Computed values

compound & space group & case & experiment & theory & remark & result \\
\hline
tetragonal Ru$_{4}$CoPtNi$_{2}$ intermetallic & P4/mmm & - & - & DFT (PBEsol) & - & mass per unit volume 12.88 g/cm^3; average nearest-neighbor distance ⟨d$_{NN}$⟩ 2.562 Å; a-axis lattice constant 3.669 Å; c lattice constant 7.428 Å; mean bond length between the Ru site and its 12 nearest neighbours 2.605 Å \\
monoclinic SnSiO$_{4}$ & C2/m & +1% (100) biaxial strain & - & DFT-LDA & doubtful & hole effective mass (harmonic mean over directions) 2.394 m_0 \\
orthorhombic zirconium niobium nitride ZrNb$_{2}$N$_{3}$ & Immm & -1% (001) biaxial strain & - & PET-MAD-S 1.6 (machine-learned potential) & - & energy relative to the unstrained structure 2.752 meV/atom; mean in-plane stress σ$_{∥}$ (positive = tensile) -3.975 GPa \\
orthorhombic TaW intermetallic & Cmmm & -1.5% [001] uniaxial strain & - & DFT (PBE) & - & a-axis lattice constant 3.258 Å; b lattice parameter 4.641 Å; c lattice constant 4.487 Å; mass per unit volume 17.86 g/cm^3; average nearest-neighbor distance ⟨d$_{NN}$⟩ 2.773 Å; shortest Ta–X distance (X in the first shell) 2.773 Å \\
trigonal CdHgSSe & P3m1 & - & - & RPBE+U & - & theoretical bandgap 0.00 eV \\
monoclinic indium aluminum antimonide InAl$_{3}$Sb$_{4}$ & Pm & at p = 0.5 GPa & - & PET-MAD-S 1.6 (machine-learned potential) & - & volume per atom 30.5 Å^3/atom \\
ZB GaAs & - & -3% [001] uniaxial strain & unstrained GaAs (F-43m): volume = 22.59 Å³/atom (diffraction) & MS2 & - & volume per atom 22.7 Å^3/atom \\
tetragonal Ni$_{3}$Cu intermetallic & I4/mmm & -3% [110] uniaxial strain & - & DFT (PBE) & - & a-axis lattice constant 3.493 Å; c lattice constant 7.201 Å; mass per unit volume 9.059 g/cm^3; average nearest-neighbor distance ⟨d$_{NN}$⟩ 2.434 Å; shortest Ni–X distance (X in the first shell) 2.434 Å; longest Ni–X distance (X = first-shell neighbor) 2.508 Å \\
delafossite CuRhO2 & R-3m & +3.6% biaxial strain in the (0001) plane, other dimensions held & - & PET-OMAD-S (machine-learned potential) & - & lowest optical phonon frequency at Γ (imaginary shown as negative) 124.6 cm-1 \\
hexagonal LaYH$_{6}$O$_{6}$ & P$\bar{6}$ & cell parameters taken from YInH$_{6}$O$_{6}$ & - & LAK & - & theoretical bandgap 4.47 eV \\
trigonal PdAu$_{2}$Sn intermetallic & P3m1 & at p = 8 GPa & - & DFT (PBE) & - & density of states within about 0.2 eV of the Fermi energy 0.336 states/eV per atom \\
LiBa2LaTi4O12 & I4/mmm & - & - & SevenNet-l3i5 (machine-learned potential) & - & E$_{form}$ -3.03 eV atom⁻¹ \\
Sr2ZrSnO6 & I4/m & at 2.5 GPa & - & HSE06 hybrid DFT & - & theoretical bandgap 6.02 eV \\
hexagonal niobium vanadium nitride Nb$_{2}$VN$_{3}$ & P$\bar{6}$m2 & under biaxial strain of +3.6% in the (0001) plane, other dimensions fixed & - & r2SCAN meta-GGA & - & average nearest-neighbor distance ⟨d$_{NN}$⟩ 2.217 Å; shortest Nb–X distance (X in the first shell) 2.241 Å; longest Nb–X distance (X = first-shell neighbor) 2.261 Å \\
h-ScN & P6$_{3}$/mmc & - & ScN (rock-salt, Fm-3m): smallest direct gap = 2.1 eV & r2SCAN meta-GGA & - & theoretical direct gap E$_{g}$,dir 1.546 eV \\
tetragonal lead titanium nitride PbTiN$_{2}$ & P4/nmm & - & - & PET-OMAD-S (machine-learned potential) & without LO-TO splitting & highest optical phonon frequency at Γ 673 cm-1 \\
tetragonal vanadium tungsten oxide VWO$_{5}$ & I4mm & - & - & revPBE & doubtful: it includes the strain energy of another functional's geometry & E$_{form}$ -1.94 eV atom⁻¹ \\
orthorhombic Ba$_{2}$OBr$_{2}$ & Cmmm & - & - & DFT (PBE) & doubtful & hole effective mass (harmonic mean over directions) 2.012 m_0 \\
hexagonal potassium niobium selenide KNbSe$_{2}$ & P6$_{3}$/mmc & -2% (0001) biaxial strain & - & HSE06@PBE & - & theoretical bandgap 1.09 eV \\
monoclinic tantalum niobium molybdenum phosphide TaNbMo$_{4}$P$_{6}$ & Cm & -3% (100) biaxial strain & - & r2SCAN meta-GGA & - & volume per atom 14.4 Å^3/atom \\
monoclinic SnSi$_{7}$C$_{8}$ & Cm & -3% [001] uniaxial strain & - & DFT (PBE) & - & electron band mass 0.36 m_0 \\
rhombohedral Cd$_{2}$SnGeO$_{6}$ & R3 & - & - & MACE-MPA-0 (machine-learned potential) & - & C44 24.77 GPa; Poisson's ratio (Voigt–Reuss–Hill average) 0.353; polycrystalline P-wave velocity 5.338 km/s; transverse acoustic velocity v$_{T}$ in polycrystalline form 2.543 km/s; Θ$_{D}$ (elastic) 365.2 K \\
tetragonal barium titanium tin oxide BaTi$_{2}$SnO$_{6}$ & P4/mmm & - & - & DFT (PBEsol) & doubtful & electron band mass 0.61 m_0 \\
LiBr & Pm-3m & - & LiBr (Fm-3m): density = 3.46 g/cm³ (theoretical density) & DFT (PBEsol) & - & mass per unit volume 3.472 g/cm^3; average nearest-neighbor distance ⟨d$_{NN}$⟩ 2.999 Å; a-axis lattice constant 3.463 Å; shortest Li–X distance (X any atom) 2.999 Å \\
quartz-type GeO$_{2}$ & - & - & GeO2 (P42/mnm): static permittivity = 14.5 (single crystal, in the basal plane, infrared reflectance) & DFT (PBEsol) & - & static dielectric constant 6.4 \\
FeCl2 & C2/m & - & - & PBE+D2 & not the ground state; doubtful & density of states within about 0.4 eV of the Fermi energy 0.902 states/eV per atom \\
Zr3Sn3N8 & R3m & on the lattice of Zr3Ge3N8 & - & DFT (PBE) & - & theoretical bandgap 0.73 eV \\
tetragonal titanium zirconium oxide TiZrO$_{4}$ & P4/mmm & - & TiZrO4 (alloy, Pbcn): band gap = 3.65 eV (diffuse reflectance at room temperature) & DFT (PBEsol) & - & theoretical direct gap E$_{g}$,dir 1.433 eV \\
SnSeTe & - & ultrathin sheet & - & DFT (PBEsol) & - & a-axis lattice constant 3.907 Å; average nearest-neighbor distance ⟨d$_{NN}$⟩ 2.795 Å; vertical distance between the top and bottom atoms 3.388 Å; shortest Sn–X distance (X in the first shell) 2.738 Å; longest Sn–X distance (X = first-shell neighbor) 2.908 Å \\
MoHf$_2$CN$_2$ & P$\bar{3}$m1, no. 164 & - & - & DFT (PBEsol) & doubtful: it includes the strain energy of another functional's geometry & E$_{form}$ -1.12 eV atom⁻¹ \\
tetragonal strontium zirconium lead oxide Sr$_{2}$ZrPbO$_{6}$ & P4/mmm & - & - & SevenNet-l3i5 (machine-learned potential) & - & volume per atom 15.2 Å^3/atom \\
tetragonal indium gallium nitride InGa$_{2}$N$_{3}$ & I$\bar{4}$m2 & - & - & PET-OMat-S (machine-learned potential) & - & volume per atom 13.1 Å^3/atom \\